Calculated properties

crystal & space group & system & theory & remark & result & measured \\
\hline
SnGe₃ & P6₃mc & -0.5% (0001) biaxial strain & r2SCAN & - & energy relative to the unstrained cell 0.528 meV/atom; mean in-plane stress, positive in tension -0.709 GPa & - \\
TaVO₅ & P2₁/m & - & PET-OMAD-S (machine-learned potential) & - & volume 12.8 Å³/atom & TaVO5 (Pnma): volume 16.19 Å³/atom (diffraction) \\
InGaSeTe & R3m & -2.4% (0001) biaxial strain & PBE+D3(BJ) & - & strain normal to the (0001) plane 1.649 % & - \\
PbSi₃C₂Ge₂ & P3m1 & - & PBE & - & volume 16.6 Å³/atom & - \\
Ba₄Zr₂SnPbO₁₂ & I4/mmm & [110], [001] shear strain component = +2.25% & PBEsol & - & mean distance to the nearest neighbour 2.243 Å; shortest distance from Ba to its first shell of neighbours 2.918 Å; longest distance from Ba to its first shell of neighbours 2.996 Å & - \\
Ga₂PAs & P3m1 & - & WC & - & bulk modulus 76 GPa & - \\
Ag₂CuSn & Pmm2 & - & PET-OMat-S (machine-learned potential) & - & formation energy 0.04 eV/atom & - \\
BaCdAsF & P4/nmm & +3% uniaxial strain along [001] & PBEsol & without LO-TO splitting & highest zone-center phonon frequency 248 cm-1 & - \\
LuPt₄P₂ & P4₂/mnm & - & PBEsol & - & density of states within about 0.4 eV of the Fermi level 0.329 states/eV per atom; shear modulus (Hill average) 49.19 GPa; Young's modulus (Hill average) 136.3 GPa; elastic constant C11 242.3 GPa; elastic constant C12 179.5 GPa; elastic constant C13 170.2 GPa & - \\
LiBiV₄O₁₂ & P-1 & at 5 gigapascals & PBEsol & - & volume 11.2 Å³/atom & - \\
ZnP2O6 & C2/c & - & HSE06@PBE & - & calculated band gap 6.67 eV & - \\
ScAlO3 & R32 & - & rigid-ion Morse (force field) & - & volume 10.1 Å³/atom & ScAlO3 (Pnma): volume 9.30 Å³/atom (293 K, diffraction) \\
anatase-type tin dioxide & - & - & SCAN & - & volume 13.6 Å³/atom & SnO2 (P42/mnm): volume 11.92 Å³/atom (diffraction) \\
alpha-manganese telluride & P6₃/mmc & +1.6% (0001) biaxial strain & PBE & - & lattice constant a 4.165 Å; lattice constant c 6.356 Å; density 6.348 g/cm³; mean distance to the nearest neighbour 2.882 Å; shortest distance from Te to its first shell of neighbours 2.882 Å; longest distance from Te to its first shell of neighbours 2.882 Å & unstrained MnTe (NiAs type, P63/mmc): a = 4.132, c = 6.712 Å; unstrained MnTe (hexagonal, P63/mmc): density 6 g/cm³ (298 K) \\
SnPt₂S₆ & - & isolated sheet & PBE & doubtful & mean electron effective mass 1.87 m_e & - \\
Mn₂TeSe & P3m1 & collinear AFM, moments changing sign from one (11-20) plane to the next & PBE & - & net magnetic moment 0.00 μB/atom & - \\
ZnSnN2 & P-6m2 & - & LDA & - & volume 12.5 Å³/atom & - \\
PbSnSeTe & P4/mmm & - & PET-MAD-S 1.6 (machine-learned potential) & - & volume 31.4 Å³/atom & - \\
Al3NSb2 & P3m1 & -2.4% biaxial strain in the (0001) plane & PBE & - & volume 22.2 Å³/atom & - \\
InAl₂GaO₆ & R3 & +3% (0001) biaxial strain & HSE06 & - & calculated band gap 4.06 eV & - \\
Ca₃TiCAs₂ & P-6m2 & - & r2SCAN & - & volume 23.1 Å³/atom & - \\
In2Al2As3Sb & Pm & - & r2SCAN & - & formation energy -0.42 eV/atom & - \\
TlPbI3 & Pm-3m & at 6 GPa & PBE & - & mean electron effective mass 0.08 m_e & - \\
Al₂PAs & P-4m2 & - & PBE & - & shear modulus (Hill average) 43.36 GPa; Young's modulus (Hill average) 109.0 GPa; elastic constant C11 141.4 GPa; elastic constant C12 28.90 GPa; elastic constant C13 54.93 GPa & - \\
CdZn4S5 & R3m & +0.75% uniaxial strain along [0001] & PBEsol & - & mean transverse strain -0.205 % & - \\
TiIrO4 & Pmmm & +2% uniaxial strain along [010], other dimensions held & PBE & - & density of states within about 0.4 eV of the Fermi level 0.293 states/eV per atom; energy relative to the unstrained cell 5.947 meV/atom; uniaxial stress, positive in tension 8.846 GPa & - \\
Ga₂AlPAs₂ & P3m1 & +1% (0001) biaxial strain & PBEsol & - & calculated band gap 0.62 eV & - \\
Y₂InN₃ & P-3m1 & - & PBE & without LO-TO splitting & highest zone-center phonon frequency 548 cm-1 & - \\
cubic potassium hexabromoplatinate(IV) & Fm-3m & - & PBEsol & - & volume 29.9 Å³/atom & volume 30.80 Å³/atom (diffraction) \\
WTiO₄ & P-42₁m & - & CHGNet 0.3.0 (machine-learned potential) & doubtful: it relaxed to a cell whose proportions differ from the given one's by over 8%; without LO-TO splitting & highest zone-center phonon frequency 567 cm-1 & - \\
Hf₃SiO₈ & P2/m & at 3 gigapascals & WC & - & mean electron effective mass 0.61 m_e & - \\
LiHfZr₂ & Pmm2 & at 6 gigapascals & PBE & - & calculated band gap 0.00 eV & - \\